First-principles data

As measured, GePd (Pnma) has a volume of 15.75 Å³/atom (diffraction). PET-OMat-S (machine-learned potential) gives MnP-type GePd in Pnma a volume of 16.6 Å³ per atom.

PBE+D3(BJ) gives a nanosheet of InS a lattice constant a of 3.871 Å, a mean distance to the nearest neighbour of 2.535 Å and a height between the outermost atoms of 5.193 Å.

MACE-MPA-0+D3(BJ) (machine-learned potential) gives SiGeS4 in Pccm (1 + 1 superlattice) a volume of 24.6 Å³ per atom.

r²SCAN gives Hf2Zr2CN3 in C2/m (2 + 2 superlattice) a density of states within about 0.4 eV of the Fermi level of 0.269 states/eV per atom.

rev-vdW-DF2 gives a sheet of GeBiSbTe4 (two layers, parallel, Te over Te) (remark: doubtful) a work function of 5.37 eV.

SevenNet-0 (machine-learned potential) predicts that AlCo2Cu2In in P3m1 (1 + 1 superlattice) has a shear modulus (Hill average) of 41.30 GPa, a Young's modulus (Hill average) of 112.2 GPa, an elastic constant C11 of 207.7 GPa, an elastic constant C12 of 135.4 GPa, an elastic constant C13 of 73.22 GPa and an elastic constant C33 of 212.2 GPa.

LDA gives CdSSeTe2Zn3 in P3m1 (3 + 3 superlattice) a density of 5.650 g/cm³, a mean distance to the nearest neighbour of 2.469 Å, a lattice constant a of 4.092 Å, a lattice constant c of 41.03 Å, a mean distance from Se to its 4 nearest neighbours of 2.468 Å and a mean distance from S to its 4 nearest neighbours of 2.429 Å.

GGA-PBE gives AlAsInSb in Pmm2 a formation energy of -0.21 eV per atom.

GGA-PBEsol gives Ba2GeO6Sn in P4/mmm (1 + 1 superlattice) (remark: doubtful) a density of states within about 0.4 eV of the Fermi level of 0.023 states/eV per atom.

RPBE predicts that Ta2CN in P-6m2 (1 + 1 superlattice) has a density of states within about 0.4 eV of the Fermi level of 0.509 states/eV per atom.

SevenNet-l3i5 (machine-learned potential) gives HfNbSi8TiV in Amm2 (2 + 2 superlattice) a formation energy of -0.50 eV per atom.

HSE gives a nanosheet of SbScTe3 a computed band gap of 1.41 eV.

HSE predicts that a nanosheet of SeTeW (two layers, turned 180°, Te over Se) has a computed band gap of 1.27 eV.

GGA-PBE gives Hf2NbNiSi4 in Pm a density of states within about 0.4 eV of the Fermi level of 0.440 states/eV per atom.

SevenNet-0 (machine-learned potential) predicts that HfO8Si2Ti in Cmmm (2 + 2 superlattice) has a volume of 9.8 Å³ per atom.

GGA-PBE predicts that Cd3Se2Te2Zn in Pm has a hole mass (harmonic mean over directions) of 0.184 m_e.